DFT results

Crystal  Symmetry  Case  observed  Theory  Result
tin oxide SnO₂  No. 87  -  -  r²SCAN  minimum optical phonon frequency ω_min at the Γ point (imaginary modes negative) 88.20 cm-1
CrAu4  C2/m  +4.5% biaxial strain in the (001) plane, other dimensions held  unstrained CrAu4 (Au4X structure, I4/m): ordered moment 3.2 μB (for Cr, literature magnetic measurement)  HSE  DOS within ~0.4 eV of EF 0.280 states/eV per atom; maximum local spin moment 4.197 μB; total energy per atom referenced to zero strain 52.98 meV/atom; mean in-plane stress σ∥ (positive = tensile) 9.617 GPa
ScNaSSe  No. 160  on the lattice of ScAgSSe  -  vdW-DF-cx  theoretical lowest direct bandgap 2.206 eV
intermetallic Ag₅Cu₃  No. 123  +1.5% uniaxial strain along [110], other dimensions held  -  r²SCAN  mean distance to the closest neighbouring atom 2.678 Å; smallest first-neighbour distance of silver 2.689 Å; maximum first-shell Ag–neighbour separation r_max 3.141 Å
intermetallic LaPdNiZn  No. 160  -  -  HSE  minimum optical phonon frequency ω_min at the Γ point (imaginary modes negative) 77.76 cm-1
magnesium strontium bromide Mg₂SrBr₆  No. 189  -  -  GGA-PBEsol  ΔHf -1.62 eV atom⁻¹
sodium copper carbide NaCuC₂  No. 123  -  -  HSE  ΔHf 0.29 eV atom⁻¹
barium platinum selenide Ba₂PtSe  No. 166  -  -  GGA-PBEsol  orientationally averaged effective hole mass (harmonic average) 0.280 m₀; GH 20.53 GPa; polycrystalline Young's modulus (Hill) 52.89 GPa; c11 67.66 GPa; c12 24.45 GPa